Simulation summary

DFT-PBEsol gives YV2O6 (P-31m) a volume per atom of 11.4 Å3/atom.
DFT-PBEsol gives In2GaBSb4 (No. 121) a volume per atom of 28.3 Å3/atom.
vdW-DF-C09 predicts that Ge4SSeTe2 (No. 123) has a calculated electronic band gap of 0.00 eV.
vdW-DF3-opt2 predicts that TaZnAl2 (No. 139) has an electronic density of states near the Fermi level (within about 0.2 eV) of 0.404 states/eV per atom, an average band velocity magnitude at EF of 4.784 10⁵ m/s, a VRH shear modulus G of 88.00 GPa, an E_VRH of 217.0 GPa, a stiffness matrix element C11 of 210.2 GPa and a stiffness matrix element C12 of 135.8 GPa.
DFT-r2SCAN gives Ag2Ta2Se5S (No. 8) (uniaxial [010] strain of -1%) a volume per atom of 20.9 Å3/atom.
DFT-r2SCAN gives MnNi5Al (No. 123) (remark: not the ground state; doubtful) a stiffness matrix element C44 of 93.43 GPa, a polycrystalline Poisson's ratio ν (Hill average) of 0.348, an isotropic aggregate VP of 5.513 km s⁻¹, a polycrystalline shear wave velocity of 2.664 km s⁻¹ and a Debye temperature derived from elastic moduli of 388.7 K.
DFT-r2SCAN predicts that Sb2GaP2As (Immm) (at 10 GPa) has an electronic density of states near the Fermi level (within about 0.2 eV) of 0.364 states/eV per atom.
MACE-MPA-0 (machine-learned potential) gives V4C2GaSn (No. 187) a VRH shear modulus G of 87.80 GPa, an E_VRH of 223.4 GPa, a stiffness matrix element C11 of 310.0 GPa, a stiffness matrix element C12 of 113.1 GPa, a stiffness matrix element C13 of 105.8 GPa and a stiffness matrix element C33 of 222.6 GPa.
DFT-r2SCAN predicts that Ca2In (No. 189) has a calculated electronic band gap of 0.00 eV.
DFT-HSE06 predicts that Mg2ZrRh4Ge (No. 123) has a K0 of 175 GPa.
rVV10 predicts that C3H5N3O8 (No. 36) (at 2 GPa) (remark: doubtful: two programs disagree under rVV10) has an electron effective mass of 6.42 m0.
MACE-MPA-0 (machine-learned potential) gives CaSbAsO6 (No. 149) a VRH shear modulus G of 56.80 GPa, an E_VRH of 145.2 GPa, a stiffness matrix element C11 of 255.9 GPa, a stiffness matrix element C12 of 111.7 GPa, a stiffness matrix element C13 of 48.66 GPa and a stiffness matrix element C33 of 131.2 GPa.
PET-OMAD-S (machine-learned potential) predicts that LiCaBN2 (No. 119) has a VRH shear modulus G of 12.81 GPa, an E_VRH of 35.93 GPa, a stiffness matrix element C11 of 75.48 GPa, a stiffness matrix element C12 of 61.39 GPa, a stiffness matrix element C13 of 44.93 GPa and a stiffness matrix element C33 of 97.53 GPa.
DFT-r2SCAN predicts that Al3BAs3Sb (No. 38) (uniaxial [001] strain of -3%) has a strain energy Es of 5.808 meV atom⁻¹ and a uniaxial tensile stress (negative in compression) of -2.735 GPa.
DFT-PBEsol gives Cr2NiAu (No. 123) (uniaxial [110] strain of +1.2%) a magnetic moment per atom of 0.00 μ_B/atom.
DFT-PBEsol predicts that FeMn4Ni4 (No. 139) (remark: not the ground state; doubtful) has a volume per atom of 10.2 Å3/atom.
DFT-r2SCAN predicts that Ba3Sr3SnPb2Ge3 (No. 5) has a Debye temperature derived from elastic moduli of 196.5 K.
SevenNet-0 (machine-learned potential) predicts that Li2SnTe3 (No. 8) (Cm atomic arrangement) has a polycrystalline shear wave velocity of 1.158 km s⁻¹ and a Debye temperature derived from elastic moduli of 121.3 K.
TASK predicts that PbSn2Mg2Te5 (No. 107) has a calculated minimum direct energy gap of 1.086 eV.
DFT-PBEsol predicts that RbInAsH (No. 186) has a frequency of the lowest Γ-point optical mode (negative values denote imaginary frequencies) of 40.56 cm^-1.
DFT-r2SCAN predicts that Ag3TaSSe3 (R3m) (+1% biaxial strain in the (11-20) plane) has a directionally averaged hole effective mass (harmonic mean) of 0.707 m0, a strain energy Es of 0.634 meV atom⁻¹ and a ⟨σ∥⟩ (tension positive) of 0.365 GPa.
SCAN0 gives SrAl2P2 (No. 194) a calculated electronic band gap of 1.47 eV.
MACE-MPA-0 (machine-learned potential) predicts that ZrRuSi (No. 62) has a formation energy per atom of -0.93 eV per atom.
GAM predicts that Mg3Cd3S4Se2 (No. 156) (+1.5% biaxial strain parallel to (0001)) has an electron effective mass of 0.20 m0.
SOGGA gives Pb5CdSe3S3 (No. 123) a VRH shear modulus G of 28.61 GPa, an E_VRH of 73.70 GPa, a stiffness matrix element C11 of 97.15 GPa, a stiffness matrix element C12 of 61.36 GPa, a stiffness matrix element C13 of 16.11 GPa and a stiffness matrix element C33 of 139.9 GPa.
PBEsol+D3 gives CsNa2As (No. 166) a VRH shear modulus G of 11.73 GPa, an E_VRH of 27.64 GPa, a stiffness matrix element C11 of 50.01 GPa, a stiffness matrix element C12 of 11.39 GPa and a stiffness matrix element C13 of 4.21 GPa.
DFT-r2SCAN gives Ti3Sn2N5 (No. 12) (-1% biaxial strain parallel to (010)) a volume per atom of 12.3 Å3/atom.
mTASK gives YSc2Pd3 (P4/mmm) (at 10 GPa) a calculated electronic band gap of 0.00 eV.
SOGGA11 predicts that delta-GaSe (P63mc) (+1.2% uniaxial strain along [1-100]) has a calculated minimum direct energy gap of 1.543 eV. Experiment gives GaSe (P63mc) a band gap of 3.5 eV (film, 1 layer, 77 K, scanning tunnelling spectroscopy).
optB86b-vdW gives OsCoSn4 (No. 97) a formation energy per atom of -0.04 eV per atom.
DFT-PBEsol gives Ba3Bi2 (No. 167) a volume per atom of 52.0 Å3/atom.
SCAN+rVV10 predicts that WNbSeTe3 (No. 156) has a formation energy per atom of -0.31 eV per atom.